rhombohedral Ca2HfZrS6 (calcium hafnium zirconium sulfide) [R3] (at p = 8 GPa) was studied in DFT (PBE), where its lattice constant a equals 6.590 Å, its lattice constant c equals 17.32 Å, its density equals 4.147 g/cm³, its mean distance to the nearest neighbour equals 2.536 Å, its shortest distance from Ca to its first shell of neighbours equals 2.628 Å and its longest distance from Ca to its first shell of neighbours equals 2.795 Å.
tetragonal SnBiSbTe4 [I-4m2] was studied in r2SCAN meta-GGA, where its lattice constant a equals 6.245 Å, its lattice constant c equals 12.50 Å, its density equals 6.538 g/cm³ and its mean distance to the nearest neighbour equals 3.106 Å.
Within PBE+D3(BJ), tetragonal SrSbSe2F [P4/nmm] ((001) plane strained biaxially by -2.4%) is found to have a lattice constant a of 3.979 Å, a lattice constant c of 14.57 Å, a density of 5.565 g/cm³, a mean distance to the nearest neighbour of 2.579 Å, a shortest distance from Sb to its first shell of neighbours of 2.550 Å and a longest distance from Sb to its first shell of neighbours of 2.550 Å. Measurements on unstrained SrSbSe2F (P4/nmm) find a = 4.193, c = 14.214 Å (powder diffraction).
Within PBE+D3(BJ), rhombohedral WSTe [R3m] (at p = 4 GPa) is found to have a lattice constant a of 3.288 Å, a lattice constant c of 18.67 Å, a density of 9.793 g/cm³, a mean distance to the nearest neighbour of 2.508 Å, a shortest distance from Te to its first shell of neighbours of 2.704 Å and a longest distance from Te to its first shell of neighbours of 2.704 Å.
Within PBE+D3(BJ), Al2B4N5P [P-3m1] is found to have a lattice constant a of 2.518 Å, a lattice constant c of 24.45 Å, a density of 2.452 g/cm³ and a mean distance to the nearest neighbour of 1.808 Å.
Within DFT (PBE), tetragonal LaNbSe4 (lanthanum niobium selenide) [I41/a] is found to have a lattice constant a of 6.746 Å, a lattice constant c of 15.25 Å, a density of 5.240 g/cm³, a mean distance to the nearest neighbour of 2.540 Å, a shortest distance from Nb to its first shell of neighbours of 2.426 Å and a longest distance from Nb to its first shell of neighbours of 2.426 Å.
monoclinic PtCo3Ge2Si2 [Pm] (at p = 3 GPa) was studied in r2SCAN meta-GGA, where its lattice constant a equals 5.272 Å, its lattice constant b equals 3.248 Å, its lattice constant c equals 5.995 Å, its density equals 9.272 g/cm³, its mean distance to the nearest neighbour equals 2.310 Å and its shortest distance from Pt to its first shell of neighbours equals 2.420 Å.
Within DFT (PBE), trigonal Sn2GeTe3 [P-3m1] is found to have a lattice constant a of 4.424 Å, a lattice constant c of 10.86 Å, a density of 6.250 g/cm³ and a mean distance to the nearest neighbour of 3.108 Å.
rhombohedral AuSbO2 [R-3m] (at p = 5 GPa) was studied in DFT (PBEsol), where its lattice constant a equals 3.511 Å, its lattice constant c equals 18.28 Å, its density equals 8.952 g/cm³, its mean distance to the nearest neighbour equals 2.066 Å, its shortest distance from O to its first shell of neighbours equals 1.993 Å and its longest distance from O to its first shell of neighbours equals 1.993 Å.
Within DFT (PBEsol), tetragonal Tl2MnGeTe4 [I-42m] ((001) plane strained biaxially by -2.4%) is found to have a lattice constant a of 8.087 Å, a lattice constant c of 6.894 Å, a density of 7.709 g/cm³, a mean distance to the nearest neighbour of 2.836 Å, a shortest distance from Mn to its first shell of neighbours of 2.699 Å and a longest distance from Mn to its first shell of neighbours of 2.699 Å. As measured, unstrained Tl2MnGeTe4 (I-42m) has a = 8.399, c = 6.963 Å.
hexagonal Ta2InSnS4 (tantalum indium tin sulfide) [P-6m2] (+0.75% axial strain in the [0001] direction) was studied in DFT (PBEsol), where its lattice constant a equals 3.283 Å, its lattice constant c equals 35.18 Å, its density equals 7.320 g/cm³, its mean distance to the nearest neighbour equals 2.548 Å, its shortest distance from Sn to its first shell of neighbours equals 2.796 Å and its longest distance from Sn to its first shell of neighbours equals 2.825 Å.
Within DFT (PBE), hexagonal TbCr6Si6 (terbium chromium silicide) [P6/mmm] is found to have a lattice constant a of 4.990 Å and a lattice constant c of 8.109 Å.
Cr3Si [Pm-3n] (-3.6% biaxial strain in the (111) plane) was studied in DFT (PBE), where its lattice constant a equals 4.450 Å, its density equals 6.955 g/cm³, its mean distance to the nearest neighbour equals 2.281 Å, its shortest distance from Cr to its first shell of neighbours equals 2.225 Å, its longest distance from Cr to its first shell of neighbours equals 2.825 Å and its strain normal to the (111) plane equals 2.698 %. In experiments on unstrained Cr3Si (A15, Pm-3n), a = 4.564 Å (X-ray diffraction) and the density is 6.52 g/cm³ (pycnometric).
Within DFT (PBEsol), monoclinic BiSbTe3 [Cc] is found to have a lattice constant a of 11.22 Å, a lattice constant b of 7.815 Å, a lattice constant c of 7.741 Å, a density of 7.360 g/cm³, a mean distance to the nearest neighbour of 2.937 Å and a β of the conventional cell of 108.4 °.
Mn2Al2PbGe [P4mm] was studied in DFT-LDA, where its lattice constant a equals 3.986 Å, its lattice constant c equals 5.931 Å, its density equals 7.818 g/cm³ and its mean distance to the nearest neighbour equals 2.522 Å.
Within DFT (PBEsol), monoclinic NaLiW2O4 (sodium lithium tungsten oxide) [C2/m] is found to have a lattice constant a of 11.24 Å, a lattice constant b of 2.819 Å, a lattice constant c of 5.074 Å, a density of 9.623 g/cm³, a mean distance to the nearest neighbour of 2.104 Å and a β of the conventional cell of 97.52 °.